TaS2Br2 in P-1 by r2SCAN+rVV10 => density 5.52 g/cm³, energy above competing phases 22 meV/atom, cohesive energy 4.44 eV/atom
CaSbO2I in #65 by r2SCAN => energy of formation -2.00 eV per atom
Ag3PaTe4 in P-43m by r2SCAN+rVV10 => net moment 0.00 μB per atom
SrRbCl3 in #221 by r2SCAN+rVV10 => net moment 0.00 μB per atom
doped AlP layer (d = 0.7 µm, N = 1·10¹⁵ cm⁻³) by golden-rule ionisation rates on PBE orbitals with energies matched to HSE06 => electrons' ionisation threshold 4.06 eV
LaGa2 in I41/amd by r2SCAN => density 6.48 g/cm³, cohesive energy 4.00 eV/atom, states at Fermi level 0.574 per eV per atom
Na5Sr2Sb3 in I4/mmm by r2SCAN => density 3.66 g/cm³, energy above competing phases 35 meV/atom, cohesive energy 2.48 eV/atom
LaTeBr in #59 by r2SCAN+D4 => volume 39.8 Å³ per atom
Zn2Ba2ClF7 in #11 by r2SCAN => volume 15.8 Å³ per atom [measured: volume = 15.92 Å³/atom (diffraction)]
a hole in rutile SnO2 by VASP (tuned hybrid, single points) => self-trapping energy 0.270 eV, hopping barrier 0.364 eV, optical depth 1.80 eV
Ni2BaB2 in #139, (001) face, another cut, no spin by r2SCAN => surface energy 1.26 J/m²
LiCu2VSe4 in P-42m by r2SCAN+rVV10 => density 4.52 g/cm³, energy above competing phases 20 meV/atom, cohesive energy 3.92 eV/atom